First-principles data

Compound  Symmetry  System  Method  Remark  Result  expt.
α-Ti  -  -  GGA-PBEsol  -  resistivity ρ at 300 K 49.8 μΩ·cm  resistivity = 42 μΩ cm (α, hcp, 293 K)
rock-salt ScP  Fm-3m  at 4 GPa  GGA-PBEsol  -  computed electronic band gap 0.00 eV  ScP (Fm-3m) at ambient pressure: band gap = 1.1 eV
trigonal Mg3Sb2  #164  -  GGA-PBEsol  -  minimum optical phonon frequency ω_min at the Γ point (imaginary modes negative) 74.66 cm^-1  -
rock-salt HfC  #225  -  r²SCAN  -  ħω_p (directional average) 3.667 eV; orientation-averaged ρλ product 28.03 10⁻¹⁶ Ω m²; Poisson's ratio (Hill) 0.185; longitudinal sound velocity vl (polycrystalline) 6.326 km/s; isotropic aggregate VS 3.932 km/s; elastic-constant Debye temperature TD 556.1 K  Poisson's ratio = 0.166 (polycrystal, 95% dense, 298 K), Debye temperature = 552 K (NaCl type, from elastic constants)
D022 Al3Ti  #139  -  GGA-PBEsol  -  ρλ perpendicular to the c-axis 14.09 10⁻¹⁶ Ω m²; ρλ product along [001] 15.17 10⁻¹⁶ Ω m²  -
211 MAX phase AlV2C  -  -  LDA  -  density of states N(E) averaged over approximately EF ± 0.2 eV 0.541 states/eV per atom  -
rhombohedral LaKS2  #166  +4.5% (0001) biaxial strain, out-of-plane dimension fixed  GGA-PBEsol  -  strain energy Es 35.74 meV atom⁻¹; mean in-plane stress (negative in compression) 4.212 GPa  -
LaRh2Si2  I4/mmm  -  r²SCAN  -  average volume per atom 17.6 Å^3/atom  -
oldhamite (CaS)  -  -  GGA-PBEsol  -  average electron effective mass 0.40 mₑ  -
tetragonal RuMoTi2  #123  -  PBEsol+SOC  -  density of states N(E) averaged over approximately EF ± 0.2 eV 0.783 states/eV per atom; ⟨vF⟩ 4.850 10⁵ m/s  -
zinc-blende CdS  #216  under 2 GPa pressure  SCAN  -  average electron effective mass 0.15 mₑ  CdS (P63mc) at ambient pressure: electron mass = 0.21 m_e (average weighted mass)
rhombohedral Mg2PI  #166  -  GLLB-SC  -  average electron effective mass 0.32 mₑ  -
ZnTe  F-43m  +1% uniaxial strain along [111]  vdW-DF-C09  -  harmonic mean of the directional hole effective masses 0.184 mₑ; strain energy Es 0.711 meV atom⁻¹; uniaxial normal stress (compression negative) 0.728 GPa  unstrained ZnTe (zinc blende, F-43m): hole mass = 0.6 m_e (single value)
rhombohedral GaBP2  #160  -  r²SCAN  doubtful: it includes the strain energy of another functional's geometry  formation energy per atom -0.23 eV/atom  -
zinc-blende GaAs  -  sheared by +0.75% between the [110] and [001] axes  GFN1-xTB (tight binding)  -  strain energy Es 0.145 meV atom⁻¹; shearing stress (τ) 0.263 GPa  -
tetragonal CdTl2Cl4  #139  -  r²SCAN  -  average electron effective mass 0.40 mₑ  -
diamond cubic Sn  -  under 2 GPa pressure  GGA-PBEsol  -  average volume per atom 33.5 Å^3/atom  Sn (Fd-3m) at ambient pressure: volume = 34.19 Å³/atom (diffraction)
Ga3P2As  I-4m2  -  GGA-PBEsol  -  average volume per atom 20.9 Å^3/atom  -
rhombohedral GaInCu2O4  #166  -  GGA-PBEsol  -  formation energy per atom -1.25 eV/atom  -
A7 Sb  -  -  MACE-MPA-0 (machine-learned potential)  doubtful: it relaxed to a cell whose proportions differ from the given one's by over 8%  average volume per atom 32.4 Å^3/atom  volume = 30.20 Å³/atom (diffraction)
Heusler AlRu2Ti  -  -  GGA-PBEsol  -  K0 229 GPa  -
Nb2Zr2CN  P4mm  -  GGA-PBEsol  -  density of states N(E) averaged over approximately EF ± 0.2 eV 0.679 states/eV per atom; modulus of rigidity (Hill average) 84.92 GPa; VRH-averaged elastic modulus E 222.5 GPa; single-crystal elastic constant C11 335.1 GPa; single-crystal elastic constant C12 157.5 GPa; single-crystal elastic constant C13 120.0 GPa  -
trigonal Ca3Sb2  #164  -  HSE06@PBE  -  computed direct gap Eg,dir 1.619 eV  -
Mo3Ag  Pm-3m  -  PBE+SOC  -  density of states N(E) averaged over approximately EF ± 0.2 eV 0.615 states/eV per atom; ⟨vF⟩ 6.289 10⁵ m/s  -